Simulation summary

[PBE] rutile WO2: cell parameter a = 5.006 Å, lattice constant c = 2.703 Å, mass per unit volume = 10.58 g/cm3, mean nearest-neighbour distance = 1.986 Å, minimum nearest-neighbour distance = 1.986 Å [lab value: WO2 (monoclinic, P21/c): density = 10.8 g/cm³ (298 K)]
[PBEsol] AlH3 (Fd-3m): cell parameter a = 9.013 Å, mass per unit volume = 1.089 g/cm3, mean nearest-neighbour distance = 1.720 Å, mean bond length at the Al site for 6-fold coordination = 1.720 Å [lab value: a = 9.004 Å (powder neutron and synchrotron X-ray diffraction); AlH3 (R-3c): density = 1.42 g/cm³]
[PBE] GaAlP2 (P3m1): cell parameter a = 3.885 Å, lattice constant c = 6.384 Å
[PBE] NbAs (I41md): cell parameter a = 3.471 Å, lattice constant c = 11.74 Å, mass per unit volume = 7.882 g/cm3, mean nearest-neighbour distance = 2.629 Å, minimum nearest-neighbour distance = 2.629 Å [lab value: a = 3.452, c = 11.68 Å (NbAs type), density = 7.93 g/cm³ (tetragonal)]
[PBE] CdZn2O3 (P3m1): cell parameter a = 3.368 Å, lattice constant c = 8.443 Å, mass per unit volume = 5.830 g/cm3, mean nearest-neighbour distance = 2.024 Å, mean bond length at the Cd site for 4-fold coordination = 2.195 Å
[PBE+D3(BJ)] Sn2Mo2S7Se (P3m1), substitutional Re on the Mo site (site 1 of 2), 16.7% Re-doped: cell parameter a = 3.375 Å, lattice constant c = 24.05 Å, average distance from the dopant site to its 6 nearest neighbors = 2.421 Å, per-atom volume change ΔV/V0 = 0.086 %
[PBEsol] SnHfO4 (Cmmm): cell parameter a = 6.774 Å, cell parameter along the b axis = 6.825 Å, lattice constant c = 3.195 Å
[r2SCAN] chalcopyrite MgSiAs2 (I-42d), P substituting for As, 1 in 16: cell parameter a = 5.902 Å, lattice constant c = 10.65 Å, average distance from the dopant site to its 4 nearest neighbors = 2.415 Å, per-atom volume change ΔV/V0 = -0.758 %
[PBEsol] GeSi3O8 (Cmmm), P substituting for O (site 1 of 3), 1 in 16: cell parameter a = 6.021 Å, lattice constant c = 5.593 Å, average distance from the dopant site to its 3 nearest neighbors = 2.133 Å, per-atom volume change ΔV/V0 = 8.904 %
[PBEsol] InGa2AlO6 (Cm): cell parameter a = 12.32 Å, cell parameter along the b axis = 3.073 Å, lattice constant c = 5.985 Å, mass per unit volume = 5.707 g/cm3, mean nearest-neighbour distance = 1.889 Å, mean bond length at the Al site for 6-fold coordination = 1.960 Å
[PBE] C2GeSi5 (Cm): cell parameter a = 7.116 Å, cell parameter along the b axis = 7.083 Å, lattice constant c = 4.915 Å, mass per unit volume = 3.179 g/cm3, mean nearest-neighbour distance = 1.935 Å, conventional-cell β = 91.41 deg
[rVV10] cubic PdSe2, substitutional P on the Se site, on 1 of 16 sublattice sites: cell parameter a = 6.308 Å, average distance from the dopant site to its 4 nearest neighbors = 2.445 Å, per-atom volume change ΔV/V0 = -1.318 %